DFT results

Crystal & Space group & System & Theory & Average volume per atom [Å³/atom] & expt. \\
\hline
Cd$_4$O$_3$S & I$\bar{4}$2m, no. 121 & under 12 GPa & PBEsol & 14.3 & - \\
Co$_2$FeAl & Fm$\bar{3}$m, no. 225 & under uniaxial strain of -3.6% in the [001] direction & HSE06 & 11.3 & - \\
ordered ZrS0.5Se0.5Te & P3m1, no. 156 & pressure: 1 GPa & HSE06+D3(BJ) & 24.7 & - \\
V7Re & I4/mmm & - & AM05 & 13.2 & - \\
MgZnHfO$_4$ & Cm, no. 8 & - & r2SCAN & 12.9 & - \\
NbWSSe3 & P3m1 & at 2 GPa & rVV10 & 20.6 & - \\
HgZn$_3$S$_3$Te & P3m1, no. 156 & - & r2SCAN+D4 & 22.8 & - \\
PtPdCoNi$_3$ & R3m, no. 160 & - & PBEsol & 12.0 & - \\
In$_6$AlP$_5$As$_2$ & R3m, no. 160 & - & PET-OMat-S (machine-learned potential) & 26.4 & - \\
TlSiS$_3$ & P$\bar{3}$1m, no. 162 & +0.5% isotropic strain within the (0001) plane & r2SCAN+D4 & 23.0 & - \\
M'-type LuTaO$_4$ & - & +2.4% isotropic strain within the (100) plane & r2SCAN & 12.3 & unstrained LuTaO4 (P2/c): volume 11.92 Å³/atom (diffraction) \\
CdSb$_2$ & P$\bar{3}$m1, no. 164 & - & PBEsol+D3 & 26.1 & - \\
NbAs2 & P6422 & - & HSE06 & 16.5 & NbAs2 (C2/m): volume 18.01 Å³/atom (295 K, diffraction) \\
Ge$_3$Si$_5$ & R3m, no. 160 & under uniaxial strain of +0.8% in the [0001] direction & HSE06 & 21.2 & - \\
CsAuS & Cmcm, no. 63 & - & PBEsol+D3(BJ) & 29.7 & - \\
ScMnPt2 & I4/mmm & - & HSE06 & 16.3 & - \\
LaNiZnGa2 & I-4m2 & - & r2SCAN & 18.5 & - \\
Cd$_2$GeSn$_3$Se$_6$ & C2/m, no. 12 & - & rev-vdW-DF2 & 26.0 & - \\
Ta2WNb2C5 & P3m1 & - & r2SCAN & 11.3 & - \\
TaNb3N4 & Cmm2 & - & SevenNet-l3i5 (machine-learned potential) & 11.1 & - \\
Sc$_2$GaP & Cmcm, no. 63 & -0.5% isotropic strain within the (001) plane & MACE-MPA-0 (machine-learned potential) & 19.5 & - \\
NbCoSi & F$\bar{4}$3m, no. 216 & under uniaxial strain of +1.5% in the [111] direction & r2SCAN & 14.7 & - \\
ScVO$_4$ & Cmcm, no. 63 & - & HSE06 & 13.1 & ScVO4 (I41/amd): volume 11.79 Å³/atom (296 K, diffraction) \\
V$_{10}$InGa & C2/m, no. 12 & -2% isotropic strain within the (100) plane & PBEsol & 13.4 & - \\